Calculated properties

Compound	Symmetry	System	measured	Method	Remark	Computed E_gap [eV]
KCd2InSe4	I-42m	-	-	r2SCAN+D3(BJ)-ATM	doubtful: it relaxed to a cell whose proportions differ from the given one's by over 8%	0.92
BaAuInGe2	I4mm	-	-	DFT (LDA)	-	0.00
CSi5	Imm2	-	-	DFT-PBEsol	-	0.00
CV2	P-3m1	-	VC0.5 (alloy, orthorhombic, Pbcn): band gap = 0 eV (a metal, no gap)	AM05	-	0.00
SrTeF6	Fm-3m	on the lattice of CaTeF6	-	DFT-HSE06	-	5.66
Na2AgBr3	I4/mmm	-	-	r2SCAN+D3(BJ)-ATM	-	2.26
Pt4Cu	I4/mmm	-	-	WC	-	0.00
NbAu3	P4/nmm	-	-	AM05	-	0.00
SrLa2Se4	Fd-3m	-	-	MN15	-	4.30
CoAuIn3	P3m1	at 6 GPa	-	MS2	-	0.00
Li2SiTe3	Cc	-	-	DD-r2SCANH+SOC	-	2.45
YAg2Al	P6_3/mmc	on the lattice of YPd2Al	-	DFT-HSE06	-	0.00
LiLa2AuO2Te2	P-4m2	+0.75% biaxial strain in the (001) plane	-	r2SCAN+D3(BJ)	-	1.68
Ga3AlB3N7	R3m	-	-	DD-RSH-CAM	doubtful: the k-mesh, or the interpolation on it, may be too coarse	5.49
PbS (lead sulfide)	P2_1/m	at 6 GPa	PbS (Fm-3m) at ambient pressure: band gap = 0.4 eV (298 K)	DFT-r2SCAN	-	0.47
SrCuSeF	P4/nmm	-2% uniaxial strain along [110]	SrCuSeF (P4/nmm): band gap = 2.8 eV (film, UV-vis-NIR optical transmission)	HLE17	-	2.26
MnO (manganese(II) oxide)	Cmc2_1	-	MnO (Fm-3m): band gap = 4.1 eV (powder, O K-edge x-ray emission and absorption)	DFT-HSE06	-	2.01
IrNi2Ge4	R-3m	-	-	r2SCAN+rVV10	-	0.00
CdCo2P2	I4/mmm	+0.75% biaxial strain in the (100) plane	-	optB88-vdW	-	0.00
K3H2F	Immm	at 1.5 GPa	-	DFT-HSE06	-	4.99
TiZn2Si	P4/mmm	-1% biaxial strain in the (001) plane	-	DFT-HSE06	-	0.00
C2F6S	P21/m	at 4 GPa	-	HSE06+D3(BJ)	-	6.86
HfZrTiTe6	P312	-	-	HSEsol+SOC	-	0.00
full-Heusler TaFe2Al	Fm-3m	-	-	DFT-HSE06	-	1.76
tiemannite (mercury selenide)	-	-1% biaxial strain in the (111) plane	unstrained HgSe (F-43m): band gap = 0.0 eV (zero-gap material)	WC	-	0.00
SrHfO3 (strontium hafnate)	R3c	on the lattice of SrTiO3	unstrained SrHfO3 (cubic perovskite, Pm-3m): band gap = 6.1 eV	DFT (LDA)	-	4.55
ZrSe2 (zirconium diselenide)	R-3m	at 4 GPa	ZrSe2 (phase not stated) at ambient pressure: band gap = 1.2 eV (single crystal, 298 K, indirect, E perpendicular to c, optical transmission)	HSE06+D3(BJ)	-	0.34
Ti6ZnSb2	P-62m	-	-	rMS-RPBEl	-	0.00
Sr4Sb2O	I4mm	-	-	DFT-PBEsol	-	0.90
FeTaF6	Fm-3m	-	-	r2SCAN+rVV10	-	0.00
ZnSiO3 (zinc metasilicate)	R3c	-	-	r2SCAN+D3(BJ)	-	4.67
WC-type niobium nitride	-	+4.5% shear strain between [11-20] and [1-100]	unstrained NbN (Fm-3m): band gap = 0 eV (a metal, no gap)	DFT-r2SCAN	-	0.00